According to MACE-MPA-0 (machine-learned potential), Y4Bi3Sb (Pm-3m) (+3% shear strain between [110] and [001]) has a wavenumber of the lowest-lying optical phonon at the Brillouin zone centre (negative if imaginary) of 44.66 cm^-1.

At the PBE level, GdCo5 (P6/mmm) (-3% uniaxial strain along [0001]) shows a magnetic moment per atom of 2.34 μB per atom. Measurements on unstrained GdCo5 (CaCu5 type, P6/mmm) find a saturation moment per atom of 0.217 μB (1.4 K).

According to PET-OMat-S (machine-learned potential), 4H-Ge (+3.38% shear strain between [1-100] and [0001]) has a wavenumber of the lowest-lying optical phonon at the Brillouin zone centre (negative if imaginary) of 48.18 cm^-1.

According to r²SCAN+rVV10, TaFeGe (P-62m) (spins ferromagnetic) (remark: doubtful: it relaxed to a cell whose proportions differ from the given one's by over 8%) has a magnetic moment per atom of 0.54 μB per atom.

At the r²SCAN+rVV10 level, SnSi2CGe2 (I-4m2) shows an average DOS within approximately ±0.2 eV of the Fermi level of 0.209 states/eV per atom.

At the HSE06 level, MnTe (P63/mmc) (+3% biaxial strain in the (11-20) plane) shows a maximum atom-resolved spin moment of 4.339 μ_B. As measured, MnTe (P63/mmc) has an ordered moment of 4.62 μB (for Mn, at 2 K, by neutron diffraction, on a single crystal).

At the PBE+D3(BJ) level, ReSSe (P63mc) shows an average volume per atom of 17.9 A^3/atom.

According to PBEsol, hcp Ta (P63/mmc) has an average DOS within approximately ±0.2 eV of the Fermi level of 1.253 states/eV per atom, an avg. Fermi velocity vF of 5.053 10⁵ m/s and an energy relative to bcc of 295.0 meV per atom.